compound  space group  case  theory  remark  result  expt.
monoclinic ordered Ga0.2Al0.8P  Cm, monoclinic  arsenic atom occupying a phosphorus lattice site (site 3 of 5), 1 out of 15  HSE06@PBE  -  calculated maximum gap around the Fermi energy 2.197 eV; calculated energy of the lowest unoccupied state relative to the highest occupied state 2.197 eV  -
MgTe  P6422  -  PBE0@PBE  -  calculated maximum gap around the Fermi energy 3.140 eV; calculated energy of the lowest unoccupied state relative to the highest occupied state 3.140 eV  MgTe (phase not stated): band gap 3.5 eV (approximate)
orthorhombic Sn2SiGeO8  Immm, orthorhombic  -  DFT (PBEsol)  -  calculated maximum gap around the Fermi energy 1.414 eV; calculated energy of the lowest unoccupied state relative to the highest occupied state 1.414 eV  -
α-quartz GeO2  -  neutral germanium vacancy, 27-site supercell  HSE06@PBE  doubtful  calculated maximum gap around the Fermi energy 2.072 eV  undoped GeO2 (hexagonal, quartz type, P3121): band gap 6.6 eV
hexagonal Al2ScN3  P63mc, hexagonal  mercury atom occupying a scandium lattice site, 1 out of 6  hybrid DFT (HSE06)  -  calculated maximum gap around the Fermi energy 3.115 eV; calculated energy of the lowest unoccupied state relative to the highest occupied state 0.000 eV; net spin magnetisation per cell 1 Bohr magnetons; maximum local spin moment 0.221 Bohr magnetons  -
rhombohedral AgLiCl2  R3m, rhombohedral  magnesium atom occupying a silver lattice site, with 25% magnesium  PBE+D3(BJ)  -  calculated maximum gap around the Fermi energy 1.533 eV; calculated energy of the lowest unoccupied state relative to the highest occupied state 0.000 eV  -
ordered AlSe0.5S0.5  -  nanosheet  DFT (PBEsol)  -  calculated maximum gap around the Fermi energy 1.970 eV; calculated energy of the lowest unoccupied state relative to the highest occupied state 1.970 eV  -
orthorhombic Al2InN3  Cmc21, orthorhombic  -  HSE06@PBE  -  calculated maximum gap around the Fermi energy 2.704 eV; calculated energy of the lowest unoccupied state relative to the highest occupied state 2.704 eV  -
Al3InN4  Pm-3m  -  revPBE  -  calculated maximum gap around the Fermi energy 2.155 eV; calculated energy of the lowest unoccupied state relative to the highest occupied state 2.155 eV  -
YInO3  R3c  -  DFT (PBE)  -  calculated maximum gap around the Fermi energy 2.696 eV; calculated energy of the lowest unoccupied state relative to the highest occupied state 2.696 eV  YInO3 (P63cm): band gap 3.8 eV (powder, diffuse reflectance edge)
trigonal ordered Cd0.5Zn0.5S  P3m1, trigonal  -  optB88-vdW  -  calculated maximum gap around the Fermi energy 1.396 eV; calculated energy of the lowest unoccupied state relative to the highest occupied state 1.396 eV  -
MoSeTe  P-6m2  neutral Se-on-Te antisite, 24-atom cell  PBE0@PBE  doubtful: the step to a band edge, which was taken from another method's bands, may not hold here  calculated maximum gap around the Fermi energy 1.745 eV; calculated energy of the lowest unoccupied state relative to the highest occupied state 1.745 eV  -
cubic Ga4CdMgO8  F-43m, cubic  neutral oxygen vacancy (next to 1 Cd and 3 Ga), 28-site supercell  HSE06@PBE  -  calculated maximum gap around the Fermi energy 1.660 eV; calculated energy of the lowest unoccupied state relative to the highest occupied state 1.660 eV  -
hexagonal Ca3BAsO3  P63/mmc, hexagonal  neutral calcium vacancy (6-fold site), 48-site supercell  DFT (PBE)  -  calculated maximum gap around the Fermi energy 2.214 eV; calculated energy of the lowest unoccupied state relative to the highest occupied state 0.000 eV  -
LaYNb2O8  C2  neutral La-on-Nb antisite (site 2 of 2), 24-atom cell  HSE06@PBE  -  calculated maximum gap around the Fermi energy 3.059 eV; calculated energy of the lowest unoccupied state relative to the highest occupied state 1.849 eV; net spin magnetisation per cell 2 Bohr magnetons; maximum local spin moment 0.292 Bohr magnetons  -
orthorhombic HfNa3F8  Cmcm, orthorhombic  neutral interstitial hydrogen, 24-site supercell  DFT (PBE)  -  calculated maximum gap around the Fermi energy 5.239 eV; calculated energy of the lowest unoccupied state relative to the highest occupied state 1.354 eV  -
Zn6S2Se3Te  P3m1  -  HSE06@PBE  -  calculated maximum gap around the Fermi energy 1.205 eV; calculated energy of the lowest unoccupied state relative to the highest occupied state 1.205 eV  -
monoclinic ordered Si0.5Ge2.5N4  Pm, monoclinic  -  revPBE+D3(BJ)  -  calculated maximum gap around the Fermi energy 2.695 eV; calculated energy of the lowest unoccupied state relative to the highest occupied state 2.695 eV  -
trigonal ordered MoS1.5Te0.5  P3m1, trigonal  -  rev-vdW-DF2  -  calculated maximum gap around the Fermi energy 0.293 eV; calculated energy of the lowest unoccupied state relative to the highest occupied state 0.293 eV  -
monoclinic SiGe2N4  P21/m, monoclinic  -  HSE03  -  calculated maximum gap around the Fermi energy 3.960 eV; calculated energy of the lowest unoccupied state relative to the highest occupied state 3.960 eV  -
rhombohedral ordered Ge0.2Si0.8  R3m, rhombohedral  -  WC  -  calculated maximum gap around the Fermi energy 0.454 eV; calculated energy of the lowest unoccupied state relative to the highest occupied state 0.454 eV  Ge0.2Si0.8 (alloy, amorphous): optical gap 1.62 eV (film, hydrogenated (a-Si1-xGex:H), glow discharge)
ordered Zr0.75Hf0.25Se2  -  bromine atom occupying a selenium lattice site (site 2 of 6) in a sheet, 1 out of 24  DFT (r2SCAN)  -  calculated maximum gap around the Fermi energy 1.312 eV; calculated energy of the lowest unoccupied state relative to the highest occupied state 0.000 eV  -
beta-PbO  Pbcm  In substituting for Pb, 1 in 16  hybrid DFT (HSE06)  doubtful  calculated maximum gap around the Fermi energy 1.401 eV  undoped PbO (orthorhombic, Pbcm): band gap 2.67 eV (300 K, indirect)
ZB GaAs  -  -  hybrid DFT (HSE06)  -  calculated maximum gap around the Fermi energy 1.155 eV; calculated energy of the lowest unoccupied state relative to the highest occupied state 1.155 eV  band gap 1.4 eV (zincblende)
trigonal ordered WS1.5Se0.5  P3m1, trigonal  neutral sulfur vacancy (site 3 of 3), 24-site supercell  HSE06@PBE  -  calculated maximum gap around the Fermi energy 0.774 eV; calculated energy of the lowest unoccupied state relative to the highest occupied state 0.774 eV  -
orthorhombic GaInPAs  Pmm2, orthorhombic  neutral arsenic-on-phosphorus antisite defect, 32-site supercell  DFT (PBEsol)  -  calculated maximum gap around the Fermi energy 0.248 eV; calculated energy of the lowest unoccupied state relative to the highest occupied state 0.248 eV  -
orthorhombic Ti2PbSrO6  Pmm2, orthorhombic  neutral oxygen vacancy (site 1 of 4), 30-site supercell  DFT (PBEsol)  -  calculated maximum gap around the Fermi energy 2.228 eV; calculated energy of the lowest unoccupied state relative to the highest occupied state 0.000 eV  Pb0.5Sr0.5TiO3 (alloy): optical gap 3.55 eV (film)
Mg2CdZn3O6  P3m1  neutral Mg interstitial, 36-atom cell  HSE06@PBE  doubtful  calculated maximum gap around the Fermi energy 1.238 eV  -
Mg3ZnO4  C2/m  -  DFT (PBE)  -  calculated maximum gap around the Fermi energy 3.048 eV; calculated energy of the lowest unoccupied state relative to the highest occupied state 3.048 eV  -
monoclinic ordered WS1.2Se0.8  Cm, monoclinic  -  HSE06@PBE  -  calculated maximum gap around the Fermi energy 1.412 eV; calculated energy of the lowest unoccupied state relative to the highest occupied state 1.412 eV  -
trigonal PtK2F6  P-3, trigonal  -  WC  -  calculated maximum gap around the Fermi energy 2.551 eV; calculated energy of the lowest unoccupied state relative to the highest occupied state 2.551 eV  -
3C-SiC  F-43m, cubic  bismuth atom occupying a silicon lattice site, 1 out of 27  DFT (r2SCAN)  -  calculated maximum gap around the Fermi energy 1.740 eV; calculated energy of the lowest unoccupied state relative to the highest occupied state 0.000 eV  undoped SiC (β (cubic, diamond-type), F-43m): band gap 2.2 eV